Calculated properties

Task: estimate the r²SCAN+rVV10 result for CuBe$_{2}$GaTe$_{4}$ (space group I$\bar{4}$2m, tetragonal).
Answer: lattice contribution to the thermal conductivity at 300 K, maximized over direction (Boltzmann equation, r2SCAN functional) 22.59 W m⁻¹ K⁻¹

Q: What does DFT-r2SCAN give for Tm$_{2}$O$_{2}$(CN$_{2}$) (space group P$\bar{3}$m1, trigonal)?
A: The lattice contribution to the thermal conductivity at 300 K, maximized over direction (Boltzmann equation, r2SCAN functional) is 10.36 W m⁻¹ K⁻¹.

Task: estimate the DFT-r2SCAN result for Mg$_{4}$Rh$_{7}$As$_{6}$ (space group Im$\bar{3}$m, cubic).
Answer: total magnetic moment per atom 0.00 μB/atom

Q: What does a calculation of effective masses (r²SCAN on HSE06+D3's structure, without spin-orbit coupling) give for GeIBr (space group P-3m1)?
A: The average hole effective mass is 1.40 m₀, the m$_{h}$* along the lightest direction is 1.40 m₀, the hole effective mass in the heaviest direction is 1.41 m₀, the hole density-of-states effective mass is 6.82 m₀, the separation ΔE between the top valence band and the next lower band at the hole band edge is 0.30 eV and the smallest separation ΔE$_{min}$ to the next band for near-edge hole states is 0.05 eV.

Task: estimate the DFT-r2SCAN result for UIr3 (space group Pm-3m).
Answer: atomic volume 16.4 Å³ per atom
In experiments on it, the volume is 16.45 Å³/atom (diffraction).

Task: estimate the DFT-r2SCAN result for YThAs$_{2}$ (space group I4$_{1}$/amd, tetragonal).
Answer: λ⟨ω²⟩ (r2SCAN) 75 meV², ω$_{log}$ (r2SCAN) 16.0 meV and thermodynamic critical field H$_{c}$ at 0 K 0 mT

Q: What does r²SCANh, of the electrons alone, at long wavelengths give for SmSbO$_{4}$ (space group P2$_{1}$/c, monoclinic)?
A: The double refraction is 0.055 and the refractive index is 1.976.

Q: What does G0W0 from PBEsol give for Pd$_{4}$Cu (space group I4/mmm, tetragonal) (start: PBEsol)?
A: The electron lifetime at 2 eV (G0W0 on PBEsol) is 7.5 fs, the electron inelastic mean free path at 2 eV (G0W0 on top of PBEsol) is 8.2 nm, the G0W0/PBEsol hot-hole lifetime at 2 eV is 1.7 fs, the hole inelastic mean free path at 2 eV (G0W0 on top of PBEsol) is 0.5 nm and the electron inelastic mean free path at 5 eV (G0W0 on top of PBEsol) is 2.7 nm.

Task: estimate the Slack's formula on r²SCAN's elastic constants result for CaHgO$_{2}$ (space group R$\bar{3}$m, rhombohedral).
Answer: phonon thermal conductivity at T = 300 K (Slack model) 0.5 W m⁻¹ K⁻¹

Q: What does HSE06+D3 give for Ga$_{2}$S$_{5}$ (space group C2/c, monoclinic)?
A: The E$_{form}$ is -0.52 eV/atom.

Q: What does DFT-r2SCAN give for YNb3O9 (space group P21/m)?
A: The bulk modulus B is 145 GPa.

Task: estimate the DFT-r2SCAN result for a (0001)-oriented surface of CaNi$_{3}$ (space group R$\bar{3}$m, rhombohedral).
Answer: work function φ 2.74 eV

Q: What does DFT-r2SCAN give for Hf$_{3}$Tc$_{2}$Tl (space group P4/mmm, tetragonal)?
A: The E$_{form}$ is -0.41 eV/atom.

Task: estimate the DFT-r2SCAN result for a (021)-oriented surface of Ba$_{2}$YInSe$_{5}$ (space group Cmc2$_{1}$, orthorhombic) (remark: perhaps lowered by a distortion).
Answer: γ$_{surf}$ 0.51 J/m2

Task: estimate the r²SCAN+U result for Dy$_{2}$MnPdO$_{6}$ (space group P2$_{1}$/c, monoclinic).
Answer: atomic volume 11.4 Å³ per atom

Task: estimate the perturbation theory (r²SCAN) result for Zn2HfO4 (space group C2/m).
Answer: ε$_{∞}$ used in AMSET 3.9

Q: What does DFT-r2SCAN give for a (210)-oriented surface of Fe$_{5}$Al$_{4}$ (space group I4/mmm, tetragonal)?
A: The γ$_{surf}$ is 1.97 J/m2.

Q: What does DFT-HSE06 give for ordered ZnGe$_{0.5}$Si$_{0.5}$N$_{2}$ (space group P2$_{1}$, monoclinic)?
A: The calculated energy band gap is 4.13 eV.

Task: estimate the Ziman's formula (on r²SCAN's electron-phonon coupling, with PBEsol's spin-orbit correction) result for Hf$_{2}$TiC$_{3}$ (space group P$\bar{3}$m1, trigonal).
Answer: phonon-limited (1/ρ)(dρ/dT) at T = 300 K 0.511 % per K

Task: estimate the r²SCAN+rVV10 result for a (210)-oriented surface of Cd$_{3}$BeS$_{4}$ (space group Pmn2$_{1}$, orthorhombic).
Answer: ionization potential (IP) 6.27 eV

Q: What does DFT-r2SCAN give for CaGeO3 perovskite (space group Pnma)?
A: The modulus of rigidity (G) is 116 GPa and the modulus of elasticity is 292 GPa.
In the lab, CaGeO3 (Pnma) shows a shear modulus of 109.5 GPa (ultrasonic interferometry with synchrotron X-rays).

Task: estimate the DFT-r2SCAN result for Mn$_{5}$Co$_{6}$Ga (space group Cmmm, orthorhombic).
Answer: calculated density 8.45 g/cm³, E$_{hull}$ (compound itself excluded from the hull) 51 meV per atom, cohesive energy (E$_{coh}$) 4.08 eV/atom and density of states at the Fermi energy 0.58 per eV per atom

Task: estimate the DFT-r2SCAN result for ScNi$_{2}$Al (space group Fm$\bar{3}$m, cubic).
Answer: r2SCAN electron-phonon resistivity at 300 K in the lowest-resistivity direction, including any SOC correction 13.32 uOhm cm

Q: What does r²SCAN+U give for Sc$_{3}$WO$_{7}$ (space group C222$_{1}$, orthorhombic)?
A: The total magnetic moment per atom is 0.00 μB/atom.

Q: What does G0W0 from r²SCAN (with r²SCAN's spin-orbit coupling added) give for Mg2CdS3 (space group Cmc21)?
A: The calculated lowest direct energy gap at the G0W0 level including spin–orbit interaction is 4.43 eV and the calculated minimum direct gap minus fundamental gap from G0W0 with spin-orbit coupling is 0.00 eV.

Q: What does phonons alone in r²SCAN, at 300 K give for TiNbAl$_{2}$Ge$_{2}$ (space group Amm2, orthorhombic) (spin-orbit: if heavy)?
A: The r2SCAN electron-phonon resistivity at 300 K, SOC-corrected where applicable is 30.08 uOhm cm and the electron λ$_{mfp}$ (300 K, r2SCAN, any SOC correction applied) is 7.5 nm.

Q: What does DFT-r2SCAN give for ErCoAl$_{3}$ (space group Pnma, orthorhombic)?
A: The atomic volume is 17.0 Å³ per atom.

Q: What does r²SCAN, for the best-conducting or the mean polarisation give for Ca$_{3}$Mg$_{2}$In (space group P$\bar{3}$m1, trigonal)?
A: The first plasmon energy E$_{p}$ (best-conducting or mean polarisation) is 10.17 eV.

Q: What does r²SCAN+rVV10 give for the (01-11) surface of CaGaGeH (space group P3m1) (remark: may be polar)?
A: The γ$_{surf}$ is 1.13 J/m2.

Task: estimate the DFT-r2SCAN result for Ti3B4 (space group Immm).
Answer: r2SCAN λ⟨ω²⟩ with spin-orbit correction where applied 632 meV² and ω$_{ln}$ 45.2 meV

Task: estimate the Meep, on r²SCAN with the gap of HSE06 result for Na$_{2}$Er$_{2}$B$_{2}$SeO$_{10}$ (space group P2$_{1}$/c, monoclinic).
Answer: WGP ER (λ = 193 nm) 3.5 dB and WGP transmittance at 193 nm 76 %

Task: estimate the DFT-r2SCAN result for Ti$_{6}$ZnSn (space group Pm$\bar{3}$, cubic).
Answer: total magnetic moment per atom 0.00 μB/atom